Crystal & Space group & Case & experiment & Theory & Remark & Result \\
\hline
YRh2Ga2 & P4/nmm & (1 0 0) facet, 4.2 Å thick film & - & DFT-LDA & doubtful & near-Fermi-level density of states (DOS, window half-width ≈ 0.2 eV) 0.572 states/eV per atom \\
GaAl3N2P2 & P3m1 & (11-20) surface, 7.0 Å film & - & HSE & - & ionization potential (IP) 5.79 eV \\
CZGeS & C2 & - & Cu2ZnGeS4 (phase not stated): band gap = 1.95 eV & r²SCAN & - & theoretical electronic band gap 0.99 eV \\
WPt3 & P6_3/mmc & (0001) facet, 9.2 Å thick film & - & HSE & - & workfunction 5.52 eV \\
RaCrS2 & P4/nmm & Se(S) defect (6-fold site), site fraction 1/16 & - & N12 & - & near-Fermi-level density of states (DOS, window half-width ≈ 0.4 eV) 0.325 states/eV per atom; spin polarization near the Fermi level 26.59 %; total spin magnetic moment of the cell 31.19 μB; maximum site-projected spin moment 3.340 μB \\
V & Im-3m & - & band gap = 0 eV (a metal, no gap) & HSE & - & theoretical electronic band gap 0.00 eV \\
MnRu4Ir & Pm & - & - & GGA-PBEsol & - & magnetization M 0.20 μB per atom \\
Hf2GaC & R3m & Sn substituting for Ga, 1 in 7 & - & PET-MAD-S 1.6 (machine-learned potential) & - & ΔE_sub -0.09 eV \\
K2Sc2TeSeS2 & Cm & - & - & GGA-PBEsol & - & theoretical electronic band gap 0.82 eV \\
dizirconium silicide & I4/mcm & In(Zr) defect, site fraction 1/16 & - & GGA-PBEsol & - & near-Fermi-level density of states (DOS, window half-width ≈ 0.4 eV) 0.625 states/eV per atom \\
HfSn2SiO8 & Immm & - & - & SevenNet-l3i5 (machine-learned potential) & - & transverse elastic wave velocity in the polycrystal 3.594 km s⁻¹; θ_D^el 529.4 K \\
Ag6Al & R-3 & - & - & GGA-PBEsol & - & E_form -0.06 eV per atom \\
melilite-type Be2Y2SiO7 & - & neutral Y(i) defect, 48-atom supercell, referenced to the pure elements & - & r2SCAN+D3(BJ) & - & formation enthalpy 7.94 eV \\
L12 TaRh3 & Pm-3m & Pt substituting for Ta, 1 in 8 & - & HSE & - & near-Fermi-level density of states (DOS, window half-width ≈ 0.4 eV) 0.502 states/eV per atom \\
aluminate sodalite Cd4Al6O12S & - & neutral He(i) defect, 46-atom supercell, referenced to the pure elements & - & AM05 & doubtful: it includes the strain energy of another functional's geometry & formation enthalpy 0.45 eV \\
BaIrPtO6 & P312 & neutral Pt(i) defect, 27-atom supercell, referenced to the pure elements & - & HSE & doubtful: it includes the strain energy of another functional's geometry & formation enthalpy -1.13 eV \\